Calculated properties

ordered Sc0.5In0.5N (Imma) by PBEsol (remark: doubtful) => static permittivity 51
ordered Ga0.5Al0.5P0.25As0.75 (Amm2) by PBEsol (remark: doubtful) => static permittivity 13
CsCaH3 (cesium calcium hydride) (Pm-3m), +1% biaxial strain parallel to (111) by LDA => static permittivity 10
ordered In0.5Al0.5P (P-4m2), -1.5% biaxial strain parallel to (001) by PBEsol => static permittivity 12
double perovskite BYNO, +1.5% axial strain along [111] at fixed cross-section by PBE => static permittivity 98 [experimental value: unstrained Ba2YNbO6 (Fm-3m): static permittivity = 29 (ceramic, 300 K, at 4.9 GHz)]
Al1 Mg1 O4 Sc1 (R3m), +1.5% biaxial strain parallel to (0001) by PBE => static permittivity 15
zinc-blende magnesium sulphide by PBE => static permittivity 7 [experimental value: MgS (rock salt, Fm-3m): static permittivity = 11]
marcasite-type osmium diphosphide by PBEsol (remark: doubtful) => static permittivity 30
Ge3 N8 Zr3 (Imm2) by PBEsol (remark: doubtful) => static permittivity 33
rock-salt LiCl (Fm-3m) by PBE => static permittivity 15 [experimental value: static permittivity = 11.95]
Mo1 S1 Se1 (P6_3mc), +2.25% biaxial strain parallel to (0001) by PBE+D3(BJ) => static permittivity 14
h-ScN (P63/mmc) by revPBE+D3(BJ)-ATM (remark: doubtful) => static permittivity 30 [experimental value: ScN (Fm-3m): static permittivity = 29.5 (film, spectroscopic ellipsometry)]
Hf3 N8 Si3 (R3) by PBEsol => static permittivity 19
15R-SiC (R3m) by r2SCAN => static permittivity 10 [experimental value: static permittivity = 9.66 (15R, in the basal plane, 300 K)]
ordered Zr0.25Ti0.75O2 (P2/m), -3% equibiaxial strain in (010), other strain components zero by r2SCAN => static permittivity 154
cubic cadmium(II) fluoride by r2SCAN => static permittivity 8 [experimental value: static permittivity = 8.33 (fluorite, 298 K)]
H1 Lu1 O2 (Pmn2_1) by r2SCAN => static permittivity 12
ordered Ba0.5Sr0.5Zr0.5Ti0.5O3 (F-43m) by PBEsol => static permittivity 177
zinc-blende cadmium(II) sulfide (F-43m), +3% equibiaxial strain in (001), other strain components zero by PBE (remark: doubtful) => static permittivity 12 [experimental value: unstrained CdS (P63mc): static permittivity = 9.4]
Be3 Te4 Zn1 (R3m) by PBEsol => static permittivity 9
1T-HfS2 (P-3m1), -3.6% biaxial strain in the (0001) plane, other dimensions held by PBE+D3(BJ) => static permittivity 34 [experimental value: unstrained HfS2 (P-3m1): static permittivity = 23.1 (in the basal plane, infrared reflectivity)]
ordered AlP0.75As0.25 (Amm2), +2.4% uniaxial deformation along [010] by PBEsol (remark: doubtful) => static permittivity 11
Al2AsSb (P-4m2) by PBEsol (remark: doubtful) => static permittivity 13
N1 Na1 Sn1 (P6_3mc), -3% uniaxial deformation along [0001] by PBEsol => static permittivity 13